DFT results

Crystal; Space group; Case; measured; Functional; Remark; Result
C1 La1 O1 Y1; R3m, rhombohedral; -; -; MACE-MPA-0 (machine-learned potential); -; "C44 70.19 GPa; polycrystalline Poisson's ratio ν (Hill average) 0.274; polycrystalline longitudinal elastic wave velocity vl 5.991 km s⁻¹; polycrystalline shear wave velocity 3.341 km s⁻¹; elastic-constant Debye temperature TD 429.5 K"
Al3 Ga1 O6; R3, rhombohedral; +2% strain applied along the [11-20] axis; Al3 Ga1 O6 (alloy, R-3c): band gap 7.88 eV (film, XPS energy-loss onset); HSE06@PBE; doubtful: the step to a band edge, which was taken from another method's bands, may not hold here; calculated band gap Eg 6.47 eV
L21 Ni2ZnGe; -; -; -; DFT-PBE; -; "density of states N(E) averaged over approximately EF ± 0.2 eV 0.475 states/eV per atom; mean carrier speed at the Fermi energy 6.395 10⁵ m/s"
Mo2 S1 Se2 Te1; P3m1, trigonal; -; -; PBE+D3(BJ); -; atomic volume 20.1 Å³ per atom
Au4 Cu3 Pd1 Sn4; C2/m, monoclinic; -2.4% strain applied along the [001] axis; -; DFT (LDA); -; atomic volume 17.3 Å³ per atom
B1 Fe3 Ga1; Pm-3m, cubic; -; -; DFT-PBEsol; -; "D_calc 7.625 g/cm³; mean distance to the closest neighbouring atom 2.047 Å; lattice parameter along the a axis 3.780 Å; mean B-site bond distance (CN = 6) 1.890 Å"
Mo2 Nb1 O8 Ti1; Immm, orthorhombic; in the TiV2NbO8 lattice; -; DFT-r2SCAN; -; density of states N(E) averaged over approximately EF ± 0.4 eV 0.414 states/eV per atom
BaCrS2; P4/nmm; -; -; DFT-r2SCAN; -; total magnetic moment per atom 1.00 μB/atom
Al1 As2 In3 P2; Pmm2, orthorhombic; -1.5% biaxial strain parallel to (001); -; DFT (LDA); -; calculated direct gap Eg,dir 0.316 eV
Nb1 O6 Sr2 Ti1; P4/mmm, tetragonal; -; -; SevenNet-0 (machine-learned potential); -; "Hill-averaged shear modulus GH 79.08 GPa; isotropic Young's modulus in the Voigt–Reuss–Hill (VRH) scheme 204.6 GPa; C11 302.5 GPa; C12 97.53 GPa; C13 99.55 GPa; C33 287.8 GPa"
Ni1 Pt1 Ru2 Si4; Pm, monoclinic; -; -; MACE-MPA-0 (machine-learned potential); -; atomic volume 13.8 Å³ per atom
Bi2 O6 Ru1 Ti1; R3, rhombohedral; -; -; DFT-PBEsol; -; atomic volume 11.9 Å³ per atom
C4 Si3 Ti1; P3m1, trigonal; -0.8% biaxial strain parallel to (0001); -; DFT-PBEsol; -; "strain energy Es 2.207 meV per atom; direction-averaged in-plane stress σip (positive for tension) -4.093 GPa"
S2 Se1 Sn4 Te1; Pm, monoclinic; -; -; optB86b-vdW; -; calculated direct gap Eg,dir 0.762 eV
Ge1 Ni2 Si1; Pmn2_1, orthorhombic; -; -; DFT-PBEsol; -; enthalpy of formation -0.48 eV/atom
Bi2 Ga1 In1; P3m1, trigonal; -; -; PBE+D3(BJ); -; enthalpy of formation 0.09 eV/atom
Mo1 Nb2 Re1 S7 Se1; -; two-dimensional crystal, biaxial strain ε∥ = +3%; -; revPBE; -; density of states N(E) averaged over approximately EF ± 0.2 eV 0.231 states/eV per atom
Re1 Se4 W1; -; two-dimensional crystal; -; MACE-MPA-0 (machine-learned potential); -; lowest optical phonon frequency at Γ (imaginary shown as negative) 91.20 cm-1
Ga1 Re3; Cmcm, orthorhombic; at a pressure of 6 GPa; -; DFT-PBE; -; calculated band gap Eg 0.00 eV
In2GaAlO6; Cm; +3% biaxial strain in the (001) plane; -; DFT-HSE06; -; calculated direct gap Eg,dir 2.881 eV
Ba2ZrTiO6; P4/mmm; +3% uniaxial strain along [001]; -; DFT-PBEsol; -; atomic volume 13.8 Å³ per atom
CaH2O2; -; sheet, +1.5% biaxial strain in its plane; -; DFT-r2SCAN; -; "strain energy Es 1.453 meV per atom; mean in-plane 2D stress (positive = tensile) 0.945 N/m"
cubic perovskite PbSnO3; -; -; -; DFT-PBE; doubtful; harmonic mean of the directional hole effective masses 1.503 m_e
Fe1 H1 S2; Cmcm, orthorhombic; -; -; DFT-PBEsol; -; atomic volume 13.3 Å³ per atom